compound & symmetry & case & functional & remark & highest Γ-point phonon frequency [cm⁻¹] & experiment \\
\hline
GeSi$_{5}$ & C2/m & - & MACE-MPA-0 (machine-learned potential) & without LO-TO splitting & 413 & - \\
IrGe & P4/nmm & - & DFT (PBEsol) & without LO-TO splitting & 221 & - \\
K$_{2}$Na$_{2}$TiTe$_{4}$ & C222 & (100) in-plane biaxial strain of +1% & MACE-MPA-0+D3(BJ) (machine-learned potential) & without LO-TO splitting & 290 & - \\
BaCdPH & P6$_{3}$mc & - & DFT (PBEsol) & without LO-TO splitting & 1225 & - \\
CuIn$_{2}$PSe$_{2}$ & I$\bar{4}$m2 & external pressure of 2 GPa & BLYP+SOC & without LO-TO splitting & 293 & - \\
ScPbIO$_{6}$ & P312 & - & WC & without LO-TO splitting & 597 & - \\
normal spinel MgIn$_{2}$O$_{4}$ & - & - & r2SCAN meta-GGA & without LO-TO splitting & 596 & - \\
HfGeTe & P4/nmm & - & PET-OMAD-S (machine-learned potential) & without LO-TO splitting & 197 & - \\
MgLa$_{2}$SnO$_{6}$ & R$\bar{3}$ & +0.8% uniaxial strain parallel to [0001] & PET-OMAD-S+D3(BJ) (machine-learned potential) & without LO-TO splitting & 646 & unstrained MgLa2SnO6 (P21/c): highest zone-centre phonon 668.6 cm⁻¹ (powder, Raman) \\
Ba$_{3}$Lu$_{2}$S$_{6}$ & I4/mmm & - & r2SCAN+D3(BJ) & without LO-TO splitting & 365 & - \\
LaHBrI & R3m & at 2 GPa & rVV10 & without LO-TO splitting & 991 & - \\
SrAl$_{2}$GaSi & I4mm & - & r2SCAN meta-GGA & without LO-TO splitting & 332 & - \\